First-principles data

MACE-MPA-0 (machine-learned potential) run on β-Y2Si2O7 (C2/m), -2% biaxial strain in the (001) plane finished: volume = 13.2 A^3/atom [measured: unstrained Y2Si2O7 (C2/m): volume 12.92 Å³/atom (280 K, diffraction)]
r²SCAN run on KAlS2 (Ama2) (remark: doubtful) finished: hole effective mass (harmonic mean over directions) = 2.218 m0
DFT-LDA run on WGe (P4/nmm) (remark: without LO-TO splitting) finished: top zone-centre optical mode = 229 cm-1
BLYP run on Al₃NPAs (Imm2) finished: volume = 18.5 A^3/atom
HSE06+D3(BJ) run on Hf3S2Se3Te (P3m1) finished: stiffness matrix element C33 = 57.72 GPa, stiffness matrix element C44 = 17.56 GPa, ν (Hill average) = 0.205
PET-OMat-S (machine-learned potential) run on PdTe2 (Pnnm) finished: lowest zone-centre optic mode frequency (negative when imaginary) = 53.81 cm-1
HSE run on Hg3Zn2Te5 (I-4m2) finished: volume = 32.7 A^3/atom
SCAN+rVV10 run on Ca2Ga2O5 (Fmmm) finished: volume = 12.1 A^3/atom
rMGGAC run on Na2H4O2BrI (Pmm2) finished: calculated energy band gap = 4.96 eV
GGA-PBEsol run on PbSi₅C₄Ge₂ (P3m1) finished: lowest zone-centre optic mode frequency (negative when imaginary) = 26.92 cm-1
vdW-DF-cx run on TiSn₂Se₆ (C2/m) finished: electronic density of states near the Fermi level (within about 0.2 eV) = 0.332 states/eV per atom
GGA-PBEsol run on BeO (P42/mnm), +1.5% biaxial strain in the (110) plane finished: calculated energy band gap = 6.82 eV [measured: unstrained BeO (wurtzite, P63mc): band gap 10.6 eV]
r²SCAN run on NaTl₂GaF₆ (P3̄m1) finished: static dielectric constant κ = 14.1
HSE run on Pd₂P (Fm3̄m) finished: electronic density of states near the Fermi level (within about 0.2 eV) = 0.518 states/eV per atom, average vF = 7.578 10⁵ m/s
PET-OMat-S (machine-learned potential) run on PdNiIn₃ (P3m1) finished: compression modulus = 89 GPa
HSE run on ordered TiGe₀.₅Si₁.₅ (P4/mmm) finished: electronic density of states near the Fermi level (within about 0.4 eV) = 0.525 states/eV per atom
r²SCAN+D3(BJ)-ATM run on SrBiBS₄ (C2/m), -1.2% biaxial strain in the (100) plane finished: calculated direct band gap = 2.156 eV
SG4 run on ordered LiMgIn₀.₅Ga₀.₅O₃ (C2) finished: average ε∞ = 3.877, static refractive index n(0) averaged over directions = 1.969
vdW-DF run on Pd₄Sn (Cmmm) finished: volume = 19.1 A^3/atom
GGA-PBEsol run on Ir₂Ni (P3̄m1), -1% uniaxial strain along [11-20] (remark: without LO-TO splitting) finished: top zone-centre optical mode = 268 cm-1
r²SCAN run on CaNiSi (P4/nmm) finished: formation enthalpy = -0.58 eV/atom
r²SCAN run on Pt₃SeS₃Te₂ (P3m1), +2.4% biaxial strain in the (0001) plane, other dimensions held finished: electronic density of states near the Fermi level (within about 0.2 eV) = 0.369 states/eV per atom
r²SCAN+D3(BJ) run on Cs₃WO₃F₃ (R3) finished: calculated energy band gap = 5.09 eV
r²SCAN run on YGa₂Ge₂ (P3̄m1), on the lattice of YAl2Ge2 finished: intrinsic resistivity at 300 K = 38.7 μΩ-cm